DFT results

According to r²SCAN, LaNiAl (space group P6̄2m, no. 189) (+1.6% biaxial strain in the (0001) plane) has a strain normal to the (0001) plane of -1.717 %. At the r²SCAN level, CuSn₂Te₃ (space group Immm, no. 71) (+1.2% uniaxial strain along [100]) shows a longest distance from Sn to its first shell of neighbours of 3.131 Å and a mean transverse strain of -0.386 %. According to PET-OMat-S (machine-learned potential), Ti₄CoNi₃ (space group P1̄, no. 2) (P-1 order with 38% unlike pairs) has a volume of 13.6 Å³ per atom. According to r²SCAN, SiTe₂ (space group P2₁/c, no. 14) has a volume of 34.2 Å³ per atom. At the MACE-MPA-0+D3(BJ) (machine-learned potential) level, SnW₂O₈ (space group P3̄m1, no. 164) shows a lowest optical phonon at the zone centre (negative if imaginary) of -33.68 cm⁻¹. According to rev-vdW-DF2, Ca₂Al₂Te₅ (space group P3̄m1, no. 164) (+1.6% biaxial strain in the (0001) plane) has an energy relative to the unstrained cell of 3.374 meV/atom and a mean in-plane stress, positive in tension of 1.021 GPa. According to PBEsol+DMFT, ordered NbSe₀.₅S₀.₅ (space group Pmm2, no. 25) (Pmm2 order with 50% unlike pairs) has a calculated band gap of 0.00 eV. According to r2SCAN+rVV10, ordered Sn₀.₃₇₅Si₀.₆₂₅C (space group P3m1, no. 156) (at 0.5 GPa) has a volume of 13.0 Å³ per atom. At the r²SCAN level, CrAg₅ (space group Cmmm, no. 65) (spins parallel) shows a density of states within about 0.4 eV of the Fermi level of 0.282 states/eV per atom, a spin polarisation near the Fermi level of -1.29 % and a largest spin moment on one atom of 4.004 μB. At the r2SCAN+rVV10 level, Nb2Sn3S6Se4 (space group P3m1) shows a density of 5.105 g/cm³, a mean distance to the nearest neighbour of 2.571 Å, a lattice constant a of 3.613 Å, a lattice constant c of 30.22 Å and a mean distance from the Nb site to its 6 nearest neighbours of 2.575 Å. According to r²SCAN, Ta₄RhSn (space group I422, no. 97) has a density of states within about 0.2 eV of the Fermi level of 0.794 states/eV per atom, a shear modulus (Hill average) of 21.60 GPa, a Young's modulus (Hill average) of 62.63 GPa, an elastic constant C11 of 257.2 GPa, an elastic constant C12 of 218.0 GPa and an elastic constant C13 of 147.1 GPa. At the r²SCAN level, Zr₃O (space group R3̄c, no. 167) (+2.25% uniaxial strain along [11-20]) shows a lattice constant a of 5.651 Å, a lattice constant c of 15.50 Å, a density of 6.630 g/cm³, a mean distance to the nearest neighbour of 2.264 Å, a shortest distance from O to its first shell of neighbours of 2.251 Å and a longest distance from O to its first shell of neighbours of 2.297 Å. When unstrained Zr3O (R-3c) is measured, a = 5.63, c = 15.592 Å (diffraction). At the HSE06 level, BaLa₂MnS₅ (space group I4/mcm, no. 140) (spins ferromagnetic) shows a largest spin moment on one atom of 4.335 μB. When BaLa2MnS5 (I4/mcm) is measured, the ordered moment is 4.21 μB (for Mn, 7 K, powder neutron diffraction). According to PBEsol, SrMnBi₂ (space group I4̄m2, no. 119) (at 3 GPa) has a change in volume of -6.640 %. According to HSE06, Sn4H8N2S2 (space group C2/c) has an electron effective mass of 0.65 electron masses. At the MS-PBEl level, Pb5SnS5Se (space group Pm) (remark: doubtful: the gap is so narrow that the bands may be inverted) shows an electron effective mass of 0.20 electron masses.